1. MgVO3 [R3c]: r²SCAN cell volume per atom 9.8 Å3/atom [experiment: MgVO3 (Cmmm): volume 13.88 Å³/atom (diffraction)]
2. tetragonal protactinium cobalt silicide PaCo₂Si₂ [I4/mmm, no. 139]: r²SCAN cell volume per atom 14.7 Å3/atom
3. Cs2PdI2Cl2 [Cmce]: r2SCAN+rVV10 cell volume per atom 37.0 Å3/atom
4. L21 AlFeNi₂: r²SCAN cell volume per atom 11.6 Å3/atom
5. orthorhombic neodymium manganese germanide NdMnGe [Pnma, no. 62]: r²SCAN cell volume per atom 21.6 Å3/atom
6. orthorhombic cesium barium iodide CsBaI₃ [Pnma, no. 62]: GGA-PBE cell volume per atom 56.8 Å3/atom
7. mullite-type Bi₂Fe₄O₉: r²SCAN cell volume per atom 13.6 Å3/atom [experiment: volume 13.34 Å³/atom (diffraction)]
8. tetragonal BeGa₂P₄Si [I4̄2m, no. 121]: r2SCAN+rVV10 cell volume per atom 18.3 Å3/atom
9. NaEuPO4 [I-4]: r²SCAN cell volume per atom 13.8 Å3/atom
10. Fe2VO4 [Imma]: r2SCAN+U cell volume per atom 10.8 Å3/atom
11. MoN [Pm-3m]: r²SCAN cell volume per atom 11.4 Å3/atom [experiment: MoN (P63mc): volume 10.01 Å³/atom (diffraction)]
12. tetragonal rubidium nickel scandium fluoride Rb₂NiScF₆ [I4/mmm, no. 139]: r2SCAN+U cell volume per atom 16.0 Å3/atom
13. NaLu2NbO6 [Pnnm]: HSE cell volume per atom 13.4 Å3/atom
14. cubic thallium scandium fluoride Tl₃ScF₆ [Fm3̄m, no. 225]: r²SCAN cell volume per atom 19.5 Å3/atom
15. Na2MgF4 [P21/c]: r²SCAN cell volume per atom 12.2 Å3/atom
16. tetragonal yttrium nickel germanide YNi₂Ge₂ [I4/mmm, no. 139]: GGA-PBE cell volume per atom 16.3 Å3/atom
17. NaLiNi2O4 [C2/m]: r2SCAN+U cell volume per atom 9.1 Å3/atom
18. rhombohedral magnesium cobalt selenide MgCoSe₂ [R3m, no. 160]: r2SCAN+rVV10 cell volume per atom 23.6 Å3/atom
19. rhombohedral lanthanum iridium silicide La₂Ir₃Si [R3̄m, no. 166]: GGA-PBE cell volume per atom 18.9 Å3/atom
20. orthorhombic AgAsK₂Se₄ [Fddd, no. 70]: r2SCAN+rVV10 cell volume per atom 29.1 Å3/atom
21. rhombohedral Nd₃Pt₃Bi₄ intermetallic [R3m, no. 160]: r²SCAN cell volume per atom 28.0 Å3/atom
22. rhombohedral Cs₃TlSn₄ intermetallic [R3m, no. 160]: GGA-PBE cell volume per atom 53.3 Å3/atom
23. Na4Fe5O10 [C2/m]: r2SCAN+U cell volume per atom 11.1 Å3/atom
24. LiSrBi [P4/nmm]: r²SCAN cell volume per atom 29.4 Å3/atom